Calculated properties

Calculations on tetragonal La$_{2}$CoZrO$_{6}$ (space group P4/mmm, no. 123) (in the La$_{2}$CoTiO$_{6}$ lattice) with PW91+U yield a net moment of 0.3 μB/atom. With GGA-PBE, we obtain for orthorhombic SbTaO$_{4}$ (space group Cmmm, no. 65) a volume of 14 Å³/atom. When SbTaO4 (Pnna) is measured, the volume is 13.37 Å³/atom (diffraction). With WC, we obtain for cubic Mg$_{3}$BIn (space group Pm$\bar{3}$m, no. 221) a density of states within about 0.2 eV of the Fermi level of 0.420 states/eV per atom. Calculations on orthorhombic ScNbSi (space group Fmmm, no. 69) with r²SCAN yield a volume of 18 Å³/atom.